Computed values

SCAN run on ε-NbN (P63/mmc), external pressure of 1.5 GPa finished: average volume per atom = 11 Å³ per atom [experimental value: NbN (Fm-3m) at ambient pressure: volume = 10.57 Å³/atom (diffraction)]
r2SCAN meta-GGA run on Sc5Cu4Al (P4/mmm) finished: formation enthalpy = -0.3 eV atom⁻¹
SevenNet-0 (machine-learned potential) run on MgCd2SeTe2 (Immm) finished: formation enthalpy = -0.6 eV atom⁻¹
DFT (PBEsol) run on O3-LiCrO2 (remark: not the ground state) finished: electron effective mass m* = 1.15 m0
mBEEF run on In3Al2P3Sb2 (Imm2) finished: electron effective mass m* = 0.11 m0
DFT-LDA run on Rh4As4Te3Se (R3) finished: computed band gap = 0.4 eV
HSE06 hybrid DFT run on Ta2WFe (P4/mmm), no spin finished: computed band gap = 0.0 eV
WC run on Pb2ZnS2Se (Cmc21) finished: electron effective mass m* = 0.37 m0
DFT (PBEsol) run on LiGeBiSe3 (P3m1) finished: average volume per atom = 23 Å³ per atom
BEEF-vdW run on Nb7Cu (I4/mmm), [001]–[100] shear strain: +3.6% finished: density of states N(E) averaged over approximately E_F ± 0.2 eV = 1.081 states/eV per atom
r2SCAN meta-GGA run on YAlPAs (Cm) finished: electron effective mass m* = 0.33 m0
DFT (PBEsol) run on AuGaTe2 (I-42d) finished: wavenumber of the lowest-lying optical phonon at the Brillouin zone centre (negative if imaginary) = 25.17 cm⁻¹
PBEsol+SOC run on MgV2O4 (I41/amd), external pressure of 10 GPa finished: net spin moment = 0.0 Bohr magnetons per atom
HSEsol run on Sr2Pt3LiBi4 (P-4m2) finished: computed band gap = 0.0 eV
DFT (PBEsol) run on ZrRuSi (Pnma) finished: density of states N(E) averaged over approximately E_F ± 0.4 eV = 0.543 states/eV per atom
MACE-MPA-0 (machine-learned potential) run on Li2HgSiSe3Te (Cc) finished: average volume per atom = 27 Å³ per atom
r2SCAN meta-GGA run on Y4As3Bi (Cmmm) finished: density of states N(E) averaged over approximately E_F ± 0.2 eV = 0.091 states/eV per atom
r2SCAN meta-GGA run on Rb2VBr2I4 (I4/mmm) finished: direction-averaged hole mass m_h (harmonic mean) = 0.897 m0, maximum local spin moment = 1.153 Bohr magnetons
HSE06 hybrid DFT run on Sc6AsN5 (P31m), +0.5% (0001) biaxial strain finished: computed smallest valence-to-conduction band gap at the same k-point = 2.743 eV, strain energy = 0.356 meV per atom, mean in-plane stress σ_∥ (positive = tensile) = 0.679 GPa
PET-OMAD-S (machine-learned potential) run on W4IrRhAl6 (P-3m1) (remark: without LO-TO splitting) finished: highest optical phonon frequency at Γ = 585 cm⁻¹
SevenNet-l3i5 (machine-learned potential) run on Zn2Ge2PAs3 (C2) (remark: without LO-TO splitting) finished: highest optical phonon frequency at Γ = 323 cm⁻¹
PET-OMat-S (machine-learned potential) run on CaIr2Al7 (I4/mmm) finished: bulk modulus = 85 GPa
HSE06 hybrid DFT run on Pb3MgO (Pm-3m) finished: wavenumber of the lowest-lying optical phonon at the Brillouin zone centre (negative if imaginary) = -49.43 cm⁻¹
SevenNet-0+D3(BJ) (machine-learned potential) run on Rb2NaNbO4 (I-42m) finished: average volume per atom = 21 Å³ per atom